Computed values

Formula	Symmetry	Case	experimental value	Theory	Result
Ga8SbAs7	#216	-	-	r2SCAN+rVV10	calculated density 5.38 g/cm^3; E_compound − E_competing phases 19 meV/atom; E_coh 3.42 eV atom⁻¹
NiAs-type beryllium selenide	-	-	-	r2SCAN	ΔHf -0.37 eV atom⁻¹
chalcopyrite zinc silicon arsenide	-	start: r²SCAN	smallest direct gap 2.13 eV (chalcopyrite, 298 K)	G0W0 from r2SCAN	lowest direct QP gap from one-shot GW starting from r2SCAN 1.93 eV; difference between the direct and fundamental band gaps (G0W0 from r2SCAN) 0.00 eV
LuP3O9	Cc	(110) surface	-	r2SCAN	surface energy per unit area 0.99 J/m2
Li3BiS3	P-31m	-	-	r2SCAN	bulk modulus B0 44 GPa
Ti2Ag	#139	-	-	r2SCAN	current spin polarisation (positive for majority spin) 0.00 %; smallest principal plasma frequency 3.69 eV; ħω_p (largest principal component) 4.49 eV; ρ0λ 14.7 10⁻¹⁶ Ω m²; ρλ figure of merit along the optimum axis 10.8 10⁻¹⁶ Ω m²; ρλ along the worst axis 17.9 10⁻¹⁶ Ω m²
BaGa2As2O7	#155	(10-14) surface	-	r2SCAN	surface energy per unit area 0.71 J/m2
D022 hafnium trialuminide	-	-	-	r2SCAN	V/N 17.0 Å³/atom
La3InTe6	#18	-	-	r2SCAN+rVV10	calculated density 6.46 g/cm^3; E_compound − E_competing phases 6 meV/atom; E_coh 4.55 eV atom⁻¹
LiV4O10	#4	-	-	r2SCAN+U	ΔHf -2.35 eV atom⁻¹
In2Se3 (indium(III) selenide)	#9	-	In2Se3 (beta' (monoclinic, layered), C2/m): bulk modulus 41.7 GPa (powder, synchrotron XRD in diamond anvil cell)	r2SCAN+rVV10	bulk modulus B0 28 GPa
FeTe6O13	#148	-	-	r2SCAN+U	shear modulus of elasticity 26 GPa; E 65 GPa
β-aluminum titanate	-	-	formation enthalpy -629.9 kcal/mol, or -3.414 eV/atom (298 K)	r2SCAN+rVV10	ΔHf -3.34 eV atom⁻¹
Fe13Ge3	Pm-3m	(100) surface	-	r2SCAN	surface energy per unit area 1.86 J/m2
Mg2TeSe	#160	-	-	AMSET without the carriers' screening of phonons (r2SCAN's bands fitted to HSE06's, with spin-orbit coupling)	AMSET-calculated electron mobility μe at 900 K 37 cm²/(V s); maximum n-type power factor at 900 K (AMSET) 5.0 μW/(cm K²); Seebeck coefficient calculated with AMSET at 900 K and an electron concentration of 10¹⁹ cm⁻³ -256 μV K⁻¹; peak dimensionless figure of merit for electron carriers at 900 K with an assumed phonon thermal conductivity κph 0.30; μe (AMSET, 900 K, second-best axis) 37 cm²/(V s); 1/τ_POP (electrons, pure crystal, 900 K) 187.5 per ps
MgCrVO4	#74	-	-	r2SCAN	ΔHf -2.70 eV atom⁻¹
Sc3TaCo4	P4/mmm	(103) surface	-	r2SCAN	surface energy per unit area 2.24 J/m2
LuBiS3	#161	-	-	HSE06	computed band gap 2.66 eV
Ti3CN2	#71	-	-	r2SCAN	V/N 9.7 Å³/atom
YAl2Ge2	#164	-	-	r2SCAN, from the Fermi surface	average plasma frequency 4.83 eV
Ba2CaRh	#12	-	-	r2SCAN+rVV10	calculated density 4.13 g/cm^3; E_compound − E_competing phases 49 meV/atom; E_coh 3.30 eV atom⁻¹; Fermi-level density of states 0.78 per eV per atom
Mg4ZnS5	#160	-	-	r2SCAN+rVV10	phonon thermal conductivity κph in the direction where it is highest, from the Boltzmann equation with r2SCAN at 300 K 20.36 W m⁻¹ K⁻¹
ThCo2Ni3	#65	(1 1 0) surface	-	r2SCAN	surface energy per unit area 2.02 J/m2
L12 TaRh3	-	-	-	r2SCAN	bulk modulus B0 287 GPa